formula; symmetry; system; functional; remark; result; measured
BiSbS₃; R3m; -; PET-MAD-S 1.6+D3(BJ) (machine-learned potential); -; volume per atom 25.0 Å3/atom; -
ordered Ta₀.₂₅Nb₀.₇₅As₀.₅P₀.₅; Cm; -0.8% uniaxial strain along [010]; PET-OMat-S (machine-learned potential); without LO-TO splitting; highest Γ-point phonon frequency 390 1/cm; -
ordered Mg₀.₂₅Cd₀.₂₅Hg₀.₅Se; Pmm2; -; r2SCAN meta-GGA; -; formation energy per atom -0.67 eV/atom; -
Sn2Si3C2Ge3; R3m; -; GGA-PBE; -; DOS within ~0.2 eV of EF 0.134 states/eV per atom; -
α-trisilicon tetranitride; P31c; -; GGA-PBE; doubtful: it includes the strain energy of another functional's geometry; formation energy per atom -1.10 eV/atom; formation enthalpy = -828.7 kJ/mol (powder, 298.15 K, fluorine combustion calorimetry)
Sr₂NF (strontium nitride fluoride); R3̄m; -; PET-MAD-S 1.6 (machine-learned potential); -; volume per atom 19.1 Å3/atom; -
GaIn₂SbAs₂; I4̄m2; -; PET-MAD-S 1.6+D3(BJ) (machine-learned potential); -; "Voigt–Reuss–Hill shear modulus 27.15 GPa; VRH Young's modulus 69.90 GPa; C11 94.54 GPa; C12 25.85 GPa; C13 42.42 GPa; C33 82.19 GPa"; -
Ag3Sb; Pmmn; +3% biaxial strain in the (010) plane; GGA-PBEsol; -; "maximum first-shell Sb–neighbour separation r_max 3.106 Å; out-of-plane strain normal to (010) -2.884 %"; -